Simulation summary

As measured, undoped BeO (wurtzite, P63mc) has a band gap of 10.6 eV. According to LAK, Ge substituting for O in wurtzite BeO (space group P63mc) (1 in 24) has a calculated largest spacing between adjacent energy levels near the Fermi level of 3.471 eV and a calculated occupied-unoccupied gap of 1.629 eV. According to DFT-r2SCAN, cadmium incorporated on the silver sublattice in Ag<sub>3</sub>CrSe<sub>4</sub> (space group P-43m) (substitution level 1/12) has a substitution energy E<sub>sub</sub> of -1.30 eV. At the DFT-r2SCAN level, the (001) surface plane of CoNb (space group Pnma) (slab thickness = 7.5 Å) shows a mean distance to the closest neighbouring atom of 2.414 angstrom, a film thickness measured between the outermost atomic centers of 5.833 angstrom and a shortest nearest-neighbor distance of 2.318 angstrom. According to DFT (LDA), a neutral silicon vacancy defect (site 7 of 10) in SnSi<sub>10</sub>C (space group Pm) (48 atoms/cell) has a calculated occupied-unoccupied gap of 0.000 eV. According to DFT-HSE06, Sr2Ni3Pd3Sn (space group P1) has a calculated bandgap energy of 0.00 eV. According to DFT (LDA), a neutral hydrogen interstitial defect in CsCl<sub>2</sub> (space group I4/mmm) (30-atom host supercell, Cl-rich regime) (remark: doubtful: it includes the strain energy of another functional's geometry) has an E<sub>form</sub> of 2.22 eV. At the DFT-PBEsol level, the (11-20) surface plane of Cu<sub>2</sub>Co<sub>5</sub> (space group R-3m) (slab thickness = 6.2 Å) shows a calculated bandgap energy of 0.00 eV. At the DFT-HSE06 level, the (11-20) surface of Mn2AuC (space group R-3m) (5.8 Å film) (remark: doubtful) shows a workfunction of 3.98 eV. According to DFT-PBEsol, neutral gallium on the platinum site in Ga<sub>2</sub>Pt<sub>2</sub>Rh (space group P-3m1) (45 atoms/cell) has a density of states within about 0.4 eV of the Fermi energy of 0.251 states/eV per atom. According to DFT-r2SCAN, the (100) surface plane of RhYPO (space group P4/nmm) (slab thickness = 11.7 Å) has a workfunction of 4.10 eV. At the HSE12s level, ZrSeHI (space group R3m) shows a calculated bandgap energy of 2.27 eV. At the rSCAN level, Mo<sub>2</sub>CrWZr<sub>2</sub> (space group C2/m) (remark: doubtful: it includes the strain energy of another functional's geometry) shows a ΔE<sub>mix</sub> vs. R-3m Zr<sub>2</sub>WMo<sub>3</sub> and R-3m Zr<sub>2</sub>WCr<sub>3</sub> of 8.865 meV/atom. According to PET-OMat-S (machine-learned potential), the (110) surface plane of AlRuMo (space group I4mm) (slab thickness = 4.2 Å) has a γ<sub>surf</sub> of 2.42 J/m2. At the MACE-MPA-0 (machine-learned potential) level, V<sub>3</sub>N<sub>5</sub> (space group Cmcm) shows an E<sub>f</sub> of -0.55 eV atom⁻¹. According to WC, the (11-20) surface plane of In<sub>2</sub>TeSe (space group R-3m) (slab thickness = 4.2 Å) has a workfunction of 4.85 eV. When CuTi (amorphous) is measured, the Young's modulus is 96.7 GPa (293 K). At the DFT-PBEsol level, delta-CuTi (space group P4/mmm) shows a density of states within about 0.4 eV of the Fermi energy of 1.125 states/eV per atom, a Hill-averaged shear modulus G<sub>H</sub> of 33.44 GPa, an E<sub>Hill</sub> of 92.80 GPa, a second-order elastic constant C<sub>11</sub> of 141.0 GPa, a second-order elastic constant C<sub>12</sub> of 131.1 GPa and a second-order elastic constant C<sub>13</sub> of 127.3 GPa. According to HISS, the (100) surface plane of HfCoFeSi<sub>2</sub> (space group I-4m2) (slab thickness = 7.5 Å) has a workfunction of 4.70 eV. According to DFT-HSE06, the (100) surface plane of CuRh<sub>3</sub>Mg<sub>4</sub> (space group I4/mmm) (slab thickness = 10.9 Å) (remark: doubtful: it includes the strain energy of another functional's geometry) has a γ<sub>surf</sub> of 1.49 J/m2. According to DFT-PBEsol, a neutral palladium vacancy defect (site 4 of 5) in GaPd<sub>14</sub>Mn (space group P4/mmm) (32 atoms/cell) has a density of states within about 0.4 eV of the Fermi energy of 1.178 states/eV per atom, a spin polarization near the Fermi level of 5.54 % and a maximum site-projected spin moment of 3.910 Bohr magnetons. At the optPBE-vdW level, NiCu<sub>2</sub>GeS<sub>4</sub> (space group Fmm2) (remark: doubtful) shows a maximum site-projected spin moment of 0.337 Bohr magnetons. At the mBEEF level, the (101) surface plane of IrRu<sub>2</sub>Si<sub>3</sub> (space group P4/mmm) (slab thickness = 8.4 Å) (remark: doubtful: it includes the strain energy of another functional's geometry) shows a γ<sub>surf</sub> of 1.94 J/m2. At the DFT-r2SCAN level, neutral lanthanum on the palladium site in PdLa<sub>3</sub> (space group Cmcm) (24 atoms/cell) shows a density of states within about 0.4 eV of the Fermi energy of 1.229 states/eV per atom. According to MACE-MPA-0 (machine-learned potential), GaIn<sub>3</sub>ScN<sub>5</sub> (space group Imm2) has an E<sub>f</sub> of -0.36 eV atom⁻¹. At the DFT-PBEsol level, the (001) surface of Ni4S (space group P-421c) (10.0 Å film) shows a γ<sub>surf</sub> of 2.17 J/m2. At the DFT-r2SCAN level, S substituting for O in Li5AuO4 (space group C2/m) (1 in 16) shows a substitution energy E<sub>sub</sub> of 2.47 eV. At the r2SCAN+rVV10 level, chromium incorporated on the titanium sublattice in NiAs-type titanium monosulphide (substitution level 1/18) (remark: doubtful: the cells may be in different spin or electronic states, so their differences needn't come from the stated change) shows a density of states within about 0.4 eV of the Fermi energy of 0.587 states/eV per atom. At the DFT (LDA) level, Cu<sub>8</sub>Ba<sub>4</sub>Te<sub>3</sub>Se<sub>5</sub> (space group Pm) (remark: doubtful: it includes the strain energy of another functional's geometry) shows an E<sub>f</sub> of -0.83 eV atom⁻¹. At the DFT-PBEsol level, Cd2Zn4STe2Se3 (space group Cm) shows an E<sub>f</sub> of -0.54 eV atom⁻¹. According to DFT-PBEsol, platinum incorporated on the tantalum sublattice in TaLaBa<sub>2</sub>O<sub>6</sub> (space group R-3) (substitution level 1/4) has a substitution energy E<sub>sub</sub> of 8.94 eV. According to r2SCAN-L, Sc substituting for Hf (15-fold site) in Hf5Si3 (space group P63/mcm) (10% Sc) has a density of states within about 0.4 eV of the Fermi energy of 0.486 states/eV per atom. At the DFT-PBEsol level, CuS (space group F-43m) shows a bulk elastic modulus of 98 GPa. According to HISS, a neutral Mn vacancy in a sheet of TiMn2S6 (27-atom cell) (remark: doubtful) has a calculated largest spacing between adjacent energy levels near the Fermi level of 0.524 eV and a calculated occupied-unoccupied gap of 0.524 eV.